First-principles data

1. hexagonal ReB₂ (space group P6₃/mmc): PBE+D3 isotropic modulus of rigidity 287 GPa, Young's modulus (isotropic average) 678 GPa, orientation-averaged Poisson's ratio 0.181, c11 668 GPa, c12 167 GPa, c13 128 GPa; vs measured: shear modulus = 273 GPa (hexagonal ReB2 type, 295 K, resonant ultrasound spectroscopy), Young's modulus = 661 GPa (hexagonal ReB2 type, 295 K, resonant ultrasound spectroscopy), Poisson's ratio = 0.163 (polycrystal, 300 K, resonant ultrasound spectroscopy), C11 = 674 GPa (hexagonal ReB2 type, 295 K, resonant ultrasound spectroscopy), C12 = 192 GPa (hexagonal ReB2 type, 295 K, resonant ultrasound spectroscopy), C13 = 185 GPa (295 K, resonant ultrasound spectroscopy)
2. IrAs3 (space group Im-3): DFT (PBEsol) isotropic modulus of rigidity 90.2 GPa, Young's modulus (isotropic average) 224 GPa, orientation-averaged Poisson's ratio 0.242, c11 276 GPa, c12 78.4 GPa, c13 78.4 GPa
3. perovskite NaMnF₃: MS2 isotropic modulus of rigidity 26.7 GPa, Young's modulus (isotropic average) 70.7 GPa, orientation-averaged Poisson's ratio 0.322, c11 121 GPa, c12 45.2 GPa, c13 54.9 GPa
4. rocksalt YbSe (space group Fm-3m): r2SCAN+D4 isotropic modulus of rigidity 45.2 GPa, Young's modulus (isotropic average) 108 GPa, orientation-averaged Poisson's ratio 0.190, c11 154 GPa, c12 9.9 GPa, c13 9.9 GPa
5. AlSb (space group F-43m): LAK isotropic modulus of rigidity 33.7 GPa, Young's modulus (isotropic average) 83.2 GPa, orientation-averaged Poisson's ratio 0.234, c11 84.3 GPa, c12 36.1 GPa, c13 36.1 GPa; vs measured: shear modulus = 31.9 GPa, Young's modulus = 83 GPa (polycrystal, 298 K), Poisson's ratio = 0.26 (polycrystal, 298 K), C11 = 89.4 GPa (300 K), C12 = 44.3 GPa (300 K)
6. trigonal CoBr₂ (space group P-3m1): r2SCANh isotropic modulus of rigidity 9.78 GPa, Young's modulus (isotropic average) 24.6 GPa, orientation-averaged Poisson's ratio 0.259, c11 68.3 GPa, c12 23.2 GPa, c13 3.8 GPa
7. B1 PbTe: HSE06+D3 isotropic modulus of rigidity 30.4 GPa, Young's modulus (isotropic average) 75.3 GPa, orientation-averaged Poisson's ratio 0.239, c11 142 GPa, c12 1.1 GPa, c13 1.1 GPa; vs measured: shear modulus = 21.1 GPa (rock salt, ultrasonic sound velocity), Young's modulus = 56.9 GPa, Poisson's ratio = 0.28 (300 K, from measured sound speeds, ultrasonic pulse-echo), C11 = 108 GPa (303.2 K, measured by Houston et al.), C12 = 7.65 GPa (303.2 K, measured by Houston et al.)
8. SmScO3 (space group Pnma): PBE0 isotropic modulus of rigidity 90.6 GPa, Young's modulus (isotropic average) 232 GPa, orientation-averaged Poisson's ratio 0.282, c11 319 GPa, c12 121 GPa, c13 130 GPa
9. ceria (CeO₂): revPBE+D3 isotropic modulus of rigidity 73.3 GPa, Young's modulus (isotropic average) 193 GPa, orientation-averaged Poisson's ratio 0.318, c11 338 GPa, c12 97.1 GPa, c13 97.1 GPa; vs measured: shear modulus = 82.7 GPa (cubic fluorite, ceramic, ultrasonic shear sound speed and XRD density), Young's modulus = 200 GPa (ceramic, 297 K), Poisson's ratio = 0.3 (fluorite), C11 = 403 GPa (fluorite, single crystal, 298 K), C12 = 105 GPa (Brillouin scattering)
10. La2Zr2O7 (space group Fd-3m): vdW-DF3-opt2 isotropic modulus of rigidity 86.4 GPa, Young's modulus (isotropic average) 221 GPa, orientation-averaged Poisson's ratio 0.277, c11 273 GPa, c12 111 GPa, c13 111 GPa; vs measured: shear modulus = 94.2 GPa (pyrochlore, ceramic, 298 K, fully dense value, ultrasonic pulse-echo), Young's modulus = 236.2 GPa (polycrystal, 95.5% dense, pulse-echo), Poisson's ratio = 0.268 (pyrochlore, 298 K, ultrasonic pulse-echo)
11. cubanite (CuFe2S3) (space group Pnma): rVV10 isotropic modulus of rigidity 22.9 GPa, Young's modulus (isotropic average) 61.7 GPa, orientation-averaged Poisson's ratio 0.347, c11 112 GPa, c12 50.3 GPa, c13 45.4 GPa
12. titanite-type CaSi₂O₅ (space group C2/c): r2SCAN+rVV10 isotropic modulus of rigidity 68.5 GPa, Young's modulus (isotropic average) 183 GPa, orientation-averaged Poisson's ratio 0.335, c11 284 GPa, c12 93.4 GPa, c13 98.2 GPa
13. MgIn2S4 (space group Imma): DFT-LDA isotropic modulus of rigidity 27.6 GPa, Young's modulus (isotropic average) 74.1 GPa, orientation-averaged Poisson's ratio 0.340
14. cubic LaB₆ (space group Pm-3m): DFT (r2SCAN) isotropic modulus of rigidity 140 GPa, Young's modulus (isotropic average) 334 GPa, orientation-averaged Poisson's ratio 0.192, c11 493 GPa, c12 24.6 GPa, c13 24.6 GPa; vs measured: Young's modulus = 479 GPa (CaB6 type), Poisson's ratio = 0.2, C11 = 474 GPa (single crystal, 200 K, ultrasonic), C12 = 18.2 GPa (single crystal, 300 K, sound velocity)
15. cubic Y₂O₃: revPBE+D3 isotropic modulus of rigidity 61.3 GPa, Young's modulus (isotropic average) 161 GPa, orientation-averaged Poisson's ratio 0.310, c11 209 GPa, c12 107 GPa, c13 107 GPa; vs measured: shear modulus = 65.5 GPa (cubic, polycrystal, 298 K, resonance), Young's modulus = 173 GPa (polycrystal, 293 K), Poisson's ratio = 0.296 (ceramic, dynamic elastic sphere resonance), C11 = 223.6 GPa (single crystal, 295 K, Brillouin spectroscopy), C12 = 112.4 GPa (single crystal, 295 K, Brillouin spectroscopy)
16. tetragonal YNi₂B₂C (space group I4/mmm): LAK isotropic modulus of rigidity 82.2 GPa, Young's modulus (isotropic average) 214 GPa, orientation-averaged Poisson's ratio 0.302, c11 280 GPa, c12 139 GPa, c13 127 GPa; vs measured: C11 = 279.4 GPa (77 K, ultrasonic phase method), C12 = 143.9 GPa (77 K, ultrasonic phase method), C13 = 125 GPa (300 K, ultrasound)
17. Ti₃GeC₂ MAX phase: revTPSS isotropic modulus of rigidity 140 GPa, Young's modulus (isotropic average) 337 GPa, orientation-averaged Poisson's ratio 0.200, c11 374 GPa, c12 94.1 GPa, c13 101 GPa; vs measured: shear modulus = 142 GPa, Young's modulus = 340 GPa (300 K, ultrasonic pulse echo), Poisson's ratio = 0.19 (300 K, ultrasonic pulse echo)
18. hexagonal Bi₂Ge₃O₉ (space group P6₃/m): rev-vdW-DF2 isotropic modulus of rigidity 31.7 GPa, Young's modulus (isotropic average) 78.6 GPa, orientation-averaged Poisson's ratio 0.239, c11 104 GPa, c12 20.2 GPa, c13 32.0 GPa
19. coulsonite (FeV₂O₄): B3LYP isotropic modulus of rigidity 63.6 GPa, Young's modulus (isotropic average) 170 GPa, orientation-averaged Poisson's ratio 0.339, c11 232 GPa, c12 149 GPa, c13 149 GPa
20. NbIr (space group P4/mmm): revPBE+D3 isotropic modulus of rigidity 126 GPa, Young's modulus (isotropic average) 330 GPa, orientation-averaged Poisson's ratio 0.310, c11 493 GPa, c12 138 GPa, c13 213 GPa; vs measured: Young's modulus = 268 GPa (L1_0)
21. 1T-TiSe₂ (space group P-3m1): BEEF-vdW isotropic modulus of rigidity 13.8 GPa, Young's modulus (isotropic average) 32.9 GPa, orientation-averaged Poisson's ratio 0.190, c11 92.1 GPa, c12 18.1 GPa, c13 2.0 GPa; vs measured: C11 = 120 GPa, C12 = 42 GPa
22. α-SnSe (space group Pnma): vdW-DF-cx isotropic modulus of rigidity 22.4 GPa, Young's modulus (isotropic average) 55.9 GPa, orientation-averaged Poisson's ratio 0.247, c11 74.9 GPa, c12 14.6 GPa, c13 18.1 GPa; vs measured: shear modulus = 9.7 GPa (ultrasonic pulse echo), Young's modulus = 39 GPa (α), Poisson's ratio = 0.22 (α)
23. alpha-WB: vdW-DF2 isotropic modulus of rigidity 169 GPa, Young's modulus (isotropic average) 429 GPa, orientation-averaged Poisson's ratio 0.266, c11 493 GPa, c12 212 GPa, c13 216 GPa; vs measured: WB (β, orthorhombic Bf CrB-type, Cmcm): Young's modulus = 608 GPa
24. KF (space group Fm-3m): vdW-DF2 isotropic modulus of rigidity 18.7 GPa, Young's modulus (isotropic average) 47.4 GPa, orientation-averaged Poisson's ratio 0.269, c11 75.7 GPa, c12 13.5 GPa, c13 13.5 GPa; vs measured: shear modulus = 16.7 GPa (NaCl structure, polycrystal, 298 K, Voigt-Reuss-Hill average of single-crystal constants, from single-crystal elastic constants), Young's modulus = 41 GPa, Poisson's ratio = 0.28, C11 = 65.6 GPa (NaCl structure, single crystal, 298 K, adiabatic, ultrasonic), C12 = 14.6 GPa (NaCl structure, single crystal, 298 K, adiabatic, ultrasonic)
25. FeSiO3 (space group Pbca): RPBE isotropic modulus of rigidity 33.5 GPa, Young's modulus (isotropic average) 88.6 GPa, orientation-averaged Poisson's ratio 0.323, c11 92.7 GPa, c12 53.8 GPa, c13 62.5 GPa; vs measured: shear modulus = 52 GPa (ferrosilite (orthorhombic pyroxene), single crystal, 298 K, isotropic average), Poisson's ratio = 0.28 (295 K, Voigt-Reuss-Hill average of measured elastic constants)
26. wolframite-type MgWO₄ (space group P2/c): vdW-DF3-opt2 isotropic modulus of rigidity 66.5 GPa, Young's modulus (isotropic average) 173 GPa, orientation-averaged Poisson's ratio 0.299, c11 218 GPa, c12 100 GPa, c13 99.6 GPa
27. CsCl-type RuAl: DFT (r2SCAN) isotropic modulus of rigidity 116 GPa, Young's modulus (isotropic average) 297 GPa, orientation-averaged Poisson's ratio 0.278, c11 347 GPa, c12 160 GPa, c13 160 GPa; vs measured: shear modulus = 106 GPa (polycrystal, experimental column of Table 8), Young's modulus = 267 GPa (B2), Poisson's ratio = 0.28 (polycrystal, experimental column of Table 8)
28. orthorhombic OsB2 (space group Pmmn): revPBE+D3 isotropic modulus of rigidity 189 GPa, Young's modulus (isotropic average) 477 GPa, orientation-averaged Poisson's ratio 0.262, c11 584 GPa, c12 190 GPa, c13 128 GPa; vs measured: Young's modulus = 410 GPa
29. ZnAl2O4 spinel (space group Fd-3m): HSEsol isotropic modulus of rigidity 113 GPa, Young's modulus (isotropic average) 291 GPa, orientation-averaged Poisson's ratio 0.282, c11 318 GPa, c12 174 GPa, c13 174 GPa; vs measured: shear modulus = 95.1 GPa (gahnite, Voigt-Reuss-Hill average, Brillouin scattering), Young's modulus = 242 GPa (spinel, ceramic, fully dense), C11 = 295 GPa (spinel, single crystal, 298 K, Brillouin scattering), C12 = 163 GPa (spinel, single crystal, 298 K, Brillouin scattering)
30. alpha-NbO2 (space group I41/a): revPBE isotropic modulus of rigidity 78.6 GPa, Young's modulus (isotropic average) 208 GPa, orientation-averaged Poisson's ratio 0.323, c11 308 GPa, c12 125 GPa, c13 143 GPa; vs measured: shear modulus = 97.7 GPa (tetragonal, 298 K, Hill average from single-crystal constants, ultrasonic pulse), Poisson's ratio = 0.319 (tetragonal, 296 K, Hill average from single-crystal constants, ultrasonic pulse), C11 = 433 GPa (295 K, ultrasonic velocities), C12 = 93 GPa (single crystal, 293 K), C13 = 171 GPa (low-temperature phase (distorted rutile), at low temperature)
31. NaCl-type LiBr: vdW-DF-cx isotropic modulus of rigidity 19.5 GPa, Young's modulus (isotropic average) 47.7 GPa, orientation-averaged Poisson's ratio 0.222, c11 53.8 GPa, c12 15.9 GPa, c13 15.9 GPa; vs measured: shear modulus = 15.02 GPa (NaCl structure, polycrystal, 298 K, Voigt-Reuss-Hill average of single-crystal constants, from single-crystal elastic constants), Young's modulus = 37.67 GPa (NaCl structure, polycrystal, 298 K, Voigt-Reuss-Hill average of single-crystal constants, from single-crystal elastic constants), Poisson's ratio = 0.267 (single crystal, 300 K), C11 = 39.4 GPa (single crystal, 298 K), C12 = 18.8 GPa (single crystal, 298 K)
32. monazite NdPO₄: PBE0 isotropic modulus of rigidity 60.4 GPa, Young's modulus (isotropic average) 156 GPa, orientation-averaged Poisson's ratio 0.287, c11 261 GPa, c12 72.7 GPa, c13 77.8 GPa; vs measured: shear modulus = 63 GPa (polycrystal), Young's modulus = 164 GPa (polycrystal)